compound, symmetry, system, method, result, observed
AlN₃Sc₂, "P4/mmm, No. 123", "O on the N site (next to 2 Al and 4 Sc), 1 in 24", r2SCAN, calculated widest gap near the Fermi level 0.666 eV; calculated gap between filled and empty levels 0.000 eV, -
monoclinic zirconium oxide, "P2₁/c, No. 14", "N on the O site (4-fold site), 6.25% N", HSE06@PBE, calculated widest gap near the Fermi level 3.103 eV; calculated gap between filled and empty levels 1.861 eV; net spin moment of the cell 1 μB; largest spin moment on one atom 0.226 μB, undoped ZrO2 (P21/c): band gap 5.5 eV